First-principles data

Compound, Symmetry, Case, Method, Remark, Calculated smallest direct gap [eV], observed
trigonal ordered W0.5Mo0.5Se0.5Te1.5, "P3m1, #156", under +2.25% shear between [11-20] and [1-100], GW (G0W0 from PBE), doubtful, 1.349, -
hexagonal ordered Si0.5Ge0.5, "P-6m2, #187", ε_biax = -1% in the (10-10) plane, GW (G0W0 from PBE), -, 0.880, -
trigonal ordered GaP0.5As0.5, "P3m1, #156", ε_biax = -3% in the (10-10) plane, HSE06@PBE, -, 1.262, "GaP0.5As0.5 (alloy, F-43m): smallest direct gap = 2.04 eV (polycrystal, 1e+17 carriers per cm³, 300 K, electroreflectance)"
monoclinic Ge2Sb2SeTe4, "Cm, #8", -, DFT-HSE06, -, 0.393, "Ge2Sb2SeTe4 (alloy, R-3m): band gap = 0.59 eV (film, FTIR reflectance and ellipsometry)"